Simulation summary

| Formula | Symmetry | System | observed | Theory | Remark | Result |
|---|---|---|---|---|---|---|
| Zn4CuGaO6 | P2/m | - | - | GGA-PBEsol | - | mass per unit volume 6.869 g/cm³; ⟨d_NN⟩ 2.023 Å; a-axis lattice constant 5.274 Å; b lattice parameter 3.049 Å; cell length c 7.400 Å; conventional unit cell angle β 94.38 deg |
| NiCu | Pmmn | - | - | GGA-PBE | - | largest single-site spin moment (m_max) 0.266 μ_B |
| Ti3MoAl8 | Imm2 | +3% biaxial strain in the (001) plane, other dimensions held | - | GGA-PBEsol | - | ⟨d_NN⟩ 2.726 Å; d_min(Ti–first shell) 2.749 Å; maximum distance from Ti to its first-shell neighbors 3.058 Å |
| MoC | P3m1 | +3% biaxial strain in the (0001) plane, other dimensions held | - | LDA | doubtful: the average over energy may be far from the value at the Fermi level itself, and can even change the other way | DOS near E_F (about ±0.4 eV) 0.465 states/eV per atom |
| YAgMg | P-62m | on the lattice of YAgGe | - | r²SCAN | - | ⟨d_NN⟩ 2.824 Å; average distance from the Mg site to its 9 nearest neighbors 2.888 Å |
| La7Os2Ni2B9 | C2/m | - | - | GGA-PBE | - | E_f -0.13 eV per atom |
| InB7N8 | P-6m2 | - | - | r²SCAN+rVV10 | doubtful | DOS near E_F (about ±0.4 eV) 0.059 states/eV per atom |
| NbW | Cmmm | - | - | GGA-PBE | - | DOS near E_F (about ±0.2 eV) 0.653 states/eV per atom; average Fermi velocity 7.204 10⁵ m/s; arithmetic mean of the Voigt and Reuss shear moduli 79.00 GPa; VRH Young's modulus 213.6 GPa |
| ordered Sn0.5Si0.5O2 | P21/c | +1.2% biaxial strain in the (001) plane | - | PET-OMAD-S (machine-learned potential) | - | cell volume per atom 10.0 Å³/atom |
| ordered In0.75Ga0.25Se | P3m1 | +1.2% uniaxial strain along [1-100] | - | PBE+D3(BJ) | - | strain energy per atom 0.745 meV atom⁻¹; uniaxial stress (+ tensile, − compressive) 0.701 GPa |
| CsTlBr3 | Fm-3m | on the lattice of CsTlCl3 | - | HSE | - | theoretical band-gap energy 0.00 eV |
| cubic perovskite lanthanum iron oxide | - | at 6 GPa | LaFeO3 (orthorhombic perovskite, Pnma) at ambient pressure: saturation moment per atom 0.0088 μB (single crystal, in a saturating field, weak ferromagnetic moment of canted antiferromagnet) | GGA-PBE | doubtful | total magnetic moment per atom 0.53 μ_B/atom |
| K2CuGaBr6 | Fm-3m | at 3 GPa | - | GGA-PBEsol | - | cell volume per atom 25.4 Å³/atom |
| chromium(III) vanadate-III | - | +0.8% biaxial strain in the (010) plane | - | GGA-PBEsol | not the ground state | total magnetic moment per atom 0.50 μ_B/atom |
| CuAu-ordered In0.5Ga0.5Sb | - | - | - | GGA-PBEsol | - | cell volume per atom 31.6 Å³/atom |
| SrCa2F6 | P-3m1 | - | - | SevenNet-l3i5 (machine-learned potential) | - | cell volume per atom 14.9 Å³/atom |
| WHfCAl | R3m | - | - | MACE-MPA-0 (machine-learned potential) | - | elastic tensor component C44 61.92 GPa; Voigt-Reuss-Hill Poisson ratio ν_VRH 0.318; longitudinal sound velocity v_l (polycrystalline) 5.076 km s⁻¹; speed of sound (shear waves, polycrystal) 2.622 km s⁻¹; Debye characteristic temperature from elastic data 354.2 K |
| L12 TiPt3 | Pm-3m | - | - | MACE-MPA-0 (machine-learned potential) | - | bulk elastic modulus 251 GPa |
| rock-salt RbCl | Fm-3m | -1.5% biaxial strain in the (001) plane | unstrained RbCl (Fm-3m): volume 35.63 Å³/atom (diffraction) | GGA-PBEsol | - | cell volume per atom 34.1 Å³/atom |
| WSbI | P-6m2 | - | - | rev-vdW-DF2 | - | E_f 0.45 eV per atom |
| Ho6Co2Sn | Immm | - | - | GGA-PBE | - | cell volume per atom 24.7 Å³/atom |
| HfRuN | Pm | on the lattice of HfZrN | - | LDA | - | theoretical band-gap energy 0.00 eV |
| TiMnCuP | I41/amd | - | - | GGA-PBE | - | E_f -0.55 eV per atom |
| CdInAlO4 | - | two-dimensional (2D) nanosheet | - | HSE06@PBE | - | theoretical E_g (direct) 1.653 eV |